Simulation summary

| Compound | Space group | Case | Theory | Remark | Result | experimental value |
|---|---|---|---|---|---|---|
| w-BN | - | - | HSE06 hybrid DFT | - | theoretical smallest direct gap 9.873 eV | BN (hexagonal layered, P63/mmc): smallest direct gap = 6.36 eV (film, 300 K, photocurrent excitation spectroscopy) |
| FeCo7 | Cmm2 | -2% uniaxial strain along [010] | DFT (PBE) | - | lattice constant a 5.013 Å; lattice constant b 7.968 Å; lattice constant c 4.333 Å; density 8.989 g/cm³; mean distance to the nearest neighbour 2.447 Å; shortest distance from Co to its first shell of neighbours 2.437 Å | - |
| Al4P3As | Amm2 | +1% biaxial strain in the (001) plane | GLLB-SC | - | hole mass (harmonic mean over directions) 0.352 m_e | - |
| wurtzite CdTe | - | biaxially strained by -3% in the (0001) plane | DFT (PBE) | doubtful | mean electronic relative permittivity 9.039; long-wavelength refractive index (mean over directions) 3.006 | unstrained CdTe (F-43m): refractive index = 2.84 (at 1000 nm, wavelength approximate); unstrained CdTe (zincblende, F-43m): electronic permittivity = 7.1 (300 K) |
| Ba2YInSe5 | Cmc21 | +4.5% biaxial strain in the (001) plane, other dimensions held | DFT (PBEsol) | - | theoretical smallest direct gap 0.942 eV | unstrained Ba2YInSe5 (Cmc21): band gap = 2.31 eV (powder, diffuse reflectance) |
| Pb1 S1 | - | atomically thin sheet, in the PbSe lattice | DFT (PBEsol) | - | theoretical smallest direct gap 1.646 eV | - |
| Ge3 Na1 P3 | Pmc2₁ | biaxially strained by -1% in the (001) plane | PBE+D3 | doubtful | hole mass (harmonic mean over directions) 1.071 m_e | - |
| 2H-CrSe₂ | - | - | DFT-LDA | without LO-TO splitting | highest zone-center phonon frequency 414 cm-1 | - |
| orthorhombic perovskite KNbO₃ | - | initial symmetry Pm | MACE-MPA-0 (machine-learned potential) | - | energy relative to the Amm2 structure 0.00 meV/atom | - |
| α-GeTe | - | uniaxial strain ε = -1.2% along [0001] | RPBE | - | energy relative to the unstrained cell 0.405 meV/atom; uniaxial stress, positive in tension -0.256 GPa | - |
| InGaAl2N4 | I-4 | - | DFT (PBEsol) | - | static dielectric constant 10 | - |
| ZrSi2N4 | Pm | - | DFT (PBEsol) | - | density 3.918 g/cm³; mean distance to the nearest neighbour 1.781 Å; lattice constant a 7.838 Å; lattice constant b 3.059 Å; lattice constant c 7.903 Å; β of the conventional cell 114.5 ° | - |
| Co5 Ir1 Ta2 | Amm2 | biaxially strained by -1.2% in the (010) plane | MACE-MPA-0 (machine-learned potential) | - | volume 13 Å³/atom | - |
| N1 Zr1 | Fm3̄m | in the TiN lattice | DFT (PBEsol) | without LO-TO splitting | highest zone-center phonon frequency 739 cm-1 | - |
| Ca1 O8 Rh3 Sr1 | R3m | - | MACE-MPA-0 (machine-learned potential) | - | volume 14 Å³/atom | - |
| LiMg2Pt | Fm-3m | +1% biaxial strain in the (001) plane, other dimensions held | PET-OMAD-S (machine-learned potential) | - | lowest optical phonon at the zone centre (negative if imaginary) 149.2 cm⁻¹ | - |
| Ir1 Nb1 Ru2 | Fm3̄m | - | DFT (PBE) | - | density 13.30 g/cm³; mean distance to the nearest neighbour 2.703 Å; lattice constant a 6.243 Å; mean distance from the Ir site to its 8 nearest neighbours 2.703 Å | - |
| Co1 Rh1 | P6̄m2 | biaxially strained by +2% in the (0001) plane | DFT (PBE) | - | mean Fermi velocity 3.656 10⁵ m/s; spin polarisation near the Fermi level -30.27 %; largest spin moment on one atom 2.057 μB; energy relative to the unstrained cell 12.32 meV/atom; mean in-plane stress, positive in tension 7.868 GPa | - |
| calcite-type AlBO₃ | - | - | DFT (PBEsol) | - | density 3.587 g/cm³; mean distance to the nearest neighbour 1.491 Å; lattice constant a 4.475 Å; lattice constant c 13.74 Å; mean distance from the Al site to its 6 nearest neighbours 1.927 Å | a = 4.464, c = 13.745 Å (diffraction) |
| CoZn | P6/mmm | spins alternating (0001) planes | DFT (PBEsol) | - | net magnetic moment 0.0 μB/atom | - |
| As3 La1 O9 | C222₁ | in the LaP₃O₉ lattice | r2SCAN meta-GGA | - | mean electron effective mass 0.61 m_e | - |
| Se1 Sn1 Te1 | - | atomically thin sheet, in the MoSeTe lattice | DFT (PBEsol) | doubtful | work function 5.5 eV | - |
| Co1 Mn1 Ni2 | Pmmm | uniaxial strain ε = +1% along [100] | SevenNet-0 (machine-learned potential) | - | volume 11 Å³/atom | - |
| ordered Zn₀.₅Cd₀.₅WO₄ | P2 | [100] axis strained by +1.6%, remaining dimensions unchanged | SevenNet-l3i5 (machine-learned potential) | - | energy relative to the unstrained cell 1.638 meV/atom; uniaxial stress, positive in tension 2.600 GPa | - |
| ordered Sc₀.₅Ga₀.₅N | R3̄m | - | DFT-LDA | - | theoretical smallest direct gap 2.607 eV | - |
| Fe3 O6 Sb1 | R3 | - | revPBE | - | density of states within about 0.2 eV of the Fermi level 0.743 states/eV per atom; spin polarisation near the Fermi level -19.88 %; largest spin moment on one atom 3.506 μB | - |
| Cu1 O2 Rh1 | R3̄m | at a pressure of 6 GPa | DFT (PBE) | doubtful | mean Fermi velocity 3.387 10⁵ m/s | - |
| Hg5SeTe4 | Cm | +0.5% biaxial strain in the (001) plane | PET-OMat-S+D3(BJ) (machine-learned potential) | - | energy relative to the unstrained cell 0.262 meV/atom; mean in-plane stress, positive in tension 0.238 GPa | - |
| TiNbVN3 | C2/m | - | MACE-MPA-0 (machine-learned potential) | - | formation energy -1.2 eV/atom | - |
| Ba2PdO3 | Immm | +3% biaxial strain in the (001) plane, other dimensions held | MACE-MPA-0 (machine-learned potential) | - | energy relative to the unstrained cell 15.49 meV/atom; mean in-plane stress, positive in tension 4.217 GPa | - |
| O4 Ti1 V1 | Imm2 | - | PET-OMat-S (machine-learned potential) | - | energy relative to the P21/c structure 5.45 meV/atom | - |
| As1 Ca1 I1 Sr1 | Pmm2 | - | PBEsol+D3(BJ) | - | mean electron effective mass 0.28 m_e | - |